Computed values

crystal, symmetry, case, functional, remark, result, expt.
ScAgBr₄, No. 10, uniaxially strained by -1.6% along [001], PBE+D3(BJ), -, distance from scandium to the furthest atom in its first coordination sphere 2.695 Å; average strain perpendicular to the loading direction 0.357 %, -
rock-salt MgSe, -, -, r2SCAN, -, formation energy per atom -1.46 eV atom⁻¹, "formation enthalpy -272 kJ/mol (NaCl type (B1), 298 K)"
TiTaAl4, Amm2, -, MACE-MPA-0 (machine-learned potential), -, average volume per atom 15.8 Å³ per atom, -
Hf₂Zr₄CB₅, No. 156, -, SevenNet-0 (machine-learned potential), -, wavenumber of the lowest-lying optical phonon at the Brillouin zone centre (negative if imaginary) 74.04 cm-1, -
MgZn₂O₃, No. 21, -, SevenNet-0 (machine-learned potential), -, formation energy per atom -1.86 eV atom⁻¹, -
IrCo, No. 166, "biaxial ε∥ = -2.4%, (0001) plane", PBEsol, -, average volume per atom 12.0 Å³ per atom, -
MnFeNi₂, No. 119, uniaxially strained by -0.75% along [100], MEAM (force field), not the ground state, energy relative to the unstrained structure 0.210 meV per atom; uniaxial stress σ (positive in tension) -0.753 GPa, -
CuCo6Ni5, P3m1, -, EAM (force field), -, average volume per atom 11.1 Å³ per atom, -
hexagonal ErSi₂, -, uniaxially strained by -2% along [0001], PBEsol, -, average strain perpendicular to the loading direction 0.722 %, -
W₂TeO₉, No. 123, "biaxial ε∥ = +2%, (001) plane", r2SCAN, -, unit-cell parameter a 3.867 Å; cell parameter along the c axis 11.33 Å; calculated density 6.265 g cm⁻³; average nearest-neighbor distance ⟨dNN⟩ 1.909 Å; shortest Te nearest-neighbour distance 1.878 Å; distance from tellurium to the furthest atom in its first coordination sphere 1.934 Å, -
Nb₂CSi, No. 166, -, PBEsol, -, average volume per atom 13.9 Å³ per atom, -
LiBSe₂, No. 156, "biaxial ε∥ = +1.5%, (0001) plane", LDA, -, strain along the (0001) plane normal -0.597 %, -
TiCo, No. 221, 12 GPa, WC, -, "near-Fermi-level density of states (DOS, window half-width ≈ 0.2 eV) 1.163 states/eV per atom; average vF 3.392 10⁵ m/s; spin polarisation in the vicinity of the Fermi level 1.56 %", -
TiCrCN, P4/mmm, -, MACE-MPA-0 (machine-learned potential), not the ground state, wavenumber of the lowest-lying optical phonon at the Brillouin zone centre (negative if imaginary) 90.40 cm-1, -
tetragonal YOCl, P4/nmm, "+4.5% biaxial strain in the (110) plane, other dimensions held", rSCAN, -, calculated Eg^dir 5.348 eV, -
ordered Sn₀.₂₅Si₀.₇₅O₂, No. 65, -, HSE06@PBE, -, calculated bandgap 5.50 eV, -
PbSi₄C₇, No. 174, -, LDA, -, average volume per atom 13.3 Å³ per atom, -
BiAlS₃, No. 161, -, PBE+D3(BJ), -, average volume per atom 21.0 Å³ per atom, -
ordered PbSi₁.₅Ge₂.₅, No. 160, -, PET-MAD-S 1.6 (machine-learned potential), without LO-TO splitting, maximum zone-center phonon frequency (no LO-TO splitting) 393 cm-1, -
fcc Co, -, "biaxial ε∥ = +0.5%, (110) plane", PBEsol, -, "near-Fermi-level density of states (DOS, window half-width ≈ 0.2 eV) 1.174 states/eV per atom; average vF 3.746 10⁵ m/s; spin polarisation in the vicinity of the Fermi level -73.45 %; maximum spin magnetic moment on a single atom 1.742 μ_B", "Co (cubic close-packed (fcc), nanocrystalline, Fm-3m): ordered moment 1.8 μB (film, 21.6 nm, for Co, 300 K, SQUID magnetometry)"
Mn3Cu3AsP2, P-62m, -, PET-OMat-S (machine-learned potential), not the ground state, wavenumber of the lowest-lying optical phonon at the Brillouin zone centre (negative if imaginary) -94.17 cm-1, -
β-Si₃N₄, -, "biaxial ε∥ = +1%, (0001) plane", PBEsol, -, hole effective mass (harmonic mean over directions) 1.060 m₀; energy relative to the unstrained structure 3.451 meV per atom; mean biaxial stress (tension positive) 5.411 GPa, -
Zr4MgAlC2, P-6m2, -, PBE, -, average volume per atom 18.3 Å³ per atom, -
hexagonal BaCl₂, -, -, RPBE+D3, doubtful: it includes the strain energy of another functional's geometry, relative energy E_rel (reference: Pnma structure) 5.60 meV per atom, -